First-principles data

formula, symmetry, case, method, rigidity modulus [GPa], Young's modulus [GPa], lab value
Ce3AcTe2F8, P3m1, -, r2SCAN+U, 40, 104, -
Mo2ReB2, P4/mbm, -, GGA-PBE, 159, 410, -
pyrite-type SiN2, -, -, GGA-PBE, 335, 745, -
Nb9O18I10, C2/m, no spin, r2SCAN+rVV10, 13.6, 33.8, -
trichromium silicide, Pm-3n, no spin, r2SCAN meta-GGA, 170, 422, "Cr3Si (Pm-3n): shear modulus 137 GPa, Young's modulus 342 GPa (single crystal, Voigt-Reuss mean of ultrasonic elastic constants)"
rammelsbergite (nickel diarsenide), Pnnm, -, GGA-PBE, 53, 139, -
Ga4PtIrLi, P4/mmm, -, r2SCAN meta-GGA, 34.4, 95, -
Na2CdSi, P63/mmc, -, r2SCAN meta-GGA, 26, 62, -
Pt4GdK, F-43m, -, r2SCAN meta-GGA, 58, 155, -
HfGeSe, P4/nmm, -, r2SCAN meta-GGA, 78.1, 191, -
WTiNa2O4, Pmma, -, r2SCAN meta-GGA, 117.8, 287, -
ZnTmCsTe3, Cmcm, -, r2SCAN+rVV10, 16, 39, -
Be3N2, P63/mmc, -, r2SCAN+rVV10, 190, 445, -
PbAu2P2, Cmcm, -, r2SCAN+rVV10, 31, 85, -
ordered Zr1.5Ti1.5BS2, P3m1, -, r2SCAN meta-GGA, 112, 270, -
RhAsS, Pca21, no spin, r2SCAN meta-GGA, 102, 250, -